First-principles data

| Crystal | Symmetry | System | experiment | Theory | Remark | Result |
|---|---|---|---|---|---|---|
| monoclinic Co2Nb2NiO8 | C2/c | - | - | r²SCAN | - | magnetic moment per atom 0.61 μ_B/atom |
| Ti4VN5 | Immm | - | - | PBEsol | - | formation energy -1.80 eV/atom |
| Fe2CoPt2Ir3 | Pmm2 | - | - | CHGNet 0.3.0 (machine-learned potential) | - | volume per atom 13.6 Å^3/atom |
| Pt6PbSi2 | P-6 | on the lattice of Pt6GeSi2 | - | PBE | - | density of states N(E) averaged over approximately E_F ± 0.2 eV 0.177 states/eV per atom |
| HfWMo2N4 | P3m1 | at 5 GPa | - | r²SCAN | - | unit-cell parameter a 2.877 Å; lattice parameter c 11.48 Å; density ρ 12.32 g/cm³; average distance from each atom to its closest neighbor 2.181 Å; shortest center-to-vertex distance in the W coordination polyhedron 2.175 Å; maximum first-shell W–neighbour separation r_max 2.183 Å |
| orthorhombic Co4Fe3Ni5 | Pmmm | - | - | optB86b-vdW | - | density of states N(E) averaged over approximately E_F ± 0.4 eV 0.916 states/eV per atom; spin polarisation in the vicinity of the Fermi level -52.47 %; largest local magnetic moment (spin contribution) 2.728 μB |
| B1 PbSe | - | - | volume 28.67 Å³/atom (298 K, diffraction) | PBE | - | volume per atom 29.9 Å^3/atom |
| orthorhombic NbO8TaY2 | C222 | at p = 1.5 GPa | - | PBE | - | volume per atom 14.8 Å^3/atom |
| rhombohedral CN3Zr6 | R3 | +2.25% [0001] uniaxial strain | - | r²SCAN | - | density of states N(E) averaged over approximately E_F ± 0.2 eV 0.605 states/eV per atom; energy relative to the unstrained structure 6.952 meV per atom; uniaxial stress (tension positive) 6.822 GPa |
| WMoO4 | P-6m2 | - | - | PBE+D3(BJ) | - | formation energy -1.90 eV/atom |
| trigonal Mo2Se3Te | P3m1 | -0.8% (0001) biaxial strain | - | rev-vdW-DF2 | - | m_e* 0.53 m0 |
| monoclinic GeO4Si | Cc | -1.6% (001) biaxial strain | - | PBE | - | energy relative to the unstrained structure 2.182 meV per atom; average in-plane stress (tensile positive) -1.100 GPa |
| trigonal AlLa2O6Y | P3m1 | - | - | r²SCAN | doubtful | hole effective mass (harmonic mean over directions) 4.746 m0 |
| orthorhombic AlTh | Cmcm | +1.2% [100] uniaxial strain | - | PBEsol | - | lowest zone-centre optic mode frequency (negative when imaginary) 78.23 cm^-1 |
| hexagonal SZn | - | initial structure: wurtzite | - | LDA | doubtful: it includes the strain energy of another functional's geometry | energy per atom referenced to form 1 in space group P63mc 3.07 meV per atom |
| rhombohedral AlInPSb | R3m | -1% (0001) biaxial strain | - | LDA | - | volume per atom 26.1 Å^3/atom |
| HfSe6SnZr | - | 2D form, in the HfZrTiSe6 lattice | - | HSE06 | - | conduction band minimum below the vacuum level 5.36 eV |
| monoclinic CaHfRb2Se4 | C2/m | +1.2% [100] uniaxial strain | - | PBEsol | - | volume per atom 28.5 Å^3/atom |
| monoclinic Al4AsP3 | Cm | - | - | PBEsol | - | formation energy -0.54 eV/atom |
| beta-Mg2O7P2 | C2/m | -1.6% (001) biaxial strain | - | PBE0@PBE | - | computed lowest direct bandgap 8.544 eV |
| half-Heusler GeHfPt | - | - | - | PBEsol | doubtful | low-frequency dielectric constant 20.3 |
| orthorhombic Ge2NiPd | Pmn2_1 | +1% [001] uniaxial strain | - | PBE | - | density of states N(E) averaged over approximately E_F ± 0.2 eV 0.341 states/eV per atom; energy relative to the unstrained structure 0.494 meV per atom; uniaxial stress (tension positive) 0.908 GPa |
| MgZnO2 | Cm | +4.5% uniaxial strain along [010], other dimensions held | - | BLYP | - | hole effective mass (harmonic mean over directions) 1.037 m0 |
| tetragonal GeSb2Se4 | I-4m2 | - | - | PBEsol | - | unit-cell parameter a 5.648 Å; lattice parameter c 11.14 Å; density ρ 5.906 g/cm³; average distance from each atom to its closest neighbor 2.791 Å; shortest center-to-vertex distance in the Ge coordination polyhedron 2.746 Å; maximum first-shell Ge–neighbour separation r_max 2.824 Å |